Within HSE06+D3(BJ), trigonal ZrPt2Se4Te2 (P3m1) is found to have a volume of 21.9 Å³/atom.
Within LDA, rhombohedral MgCdZn2S4 (R3m) (-2.4% axial strain in the [11-20] direction) is found to have a volume of 20.5 Å³/atom.
Within GGA-PBEsol, 4H-Au (P63/mmc) (started as P63/mmc) is found to have a volume of 17.0 Å³/atom. In experiments on Au (Fm-3m), the volume is 16.88 Å³/atom (293 K, diffraction).
Within SevenNet-l3i5 (machine-learned potential), tetragonal CuInGeS4 (I-4) (under biaxial strain of +3% in the (100) plane) is found to have a volume of 23.6 Å³/atom.
Within MACE-MPA-0 (machine-learned potential), tetragonal Mn4Al3Si (P4/mmm) (remark: doubtful: it relaxed to a cell whose proportions differ from the given one's by over 8%) is found to have a volume of 12.7 Å³/atom.
cubic Ba3GeO5 (P-43m) was studied in MACE-MPA-0 (machine-learned potential), where its volume equals 20.0 Å³/atom.
Within LDA, orthorhombic Pt3Ag (Cmmm) is found to have a volume of 15.0 Å³/atom. Measurements on Pt3Ag (Pm-3m) find a volume of 14.83 Å³/atom (diffraction).
BeMgSi2P4 (I-4) was studied in r²SCAN, where its volume equals 18.8 Å³/atom.
Within HSE06, tetragonal Ba2ZrGeO6 (P4/mmm) is found to have a volume of 13.4 Å³/atom.
Within GGA-PBEsol, trigonal InGaBP3 (P3m1) (-2% axial strain in the [0001] direction) is found to have a volume of 18.6 Å³/atom.
tetragonal SrCuGa (P4/nmm) was studied in HSE06, where its volume equals 24.2 Å³/atom.
Within WC, Zn2PCl2 (C2/m) is found to have a volume of 20.5 Å³/atom.
zinc-blende beryllium monosulfide (F-43m) (under biaxial strain of +3% in the (001) plane) was studied in GGA-PBEsol, where its volume equals 14.6 Å³/atom.
monoclinic Ta2AlC (Cm) was studied in HSE03, where its volume equals 14.3 Å³/atom.
trigonal CsAgSnCl6 (P312) was studied in PET-OMat-S (machine-learned potential), where its volume equals 35.8 Å³/atom.
rhombohedral Ba2AgCu (R3m) was studied in LDA, where its volume equals 33.6 Å³/atom.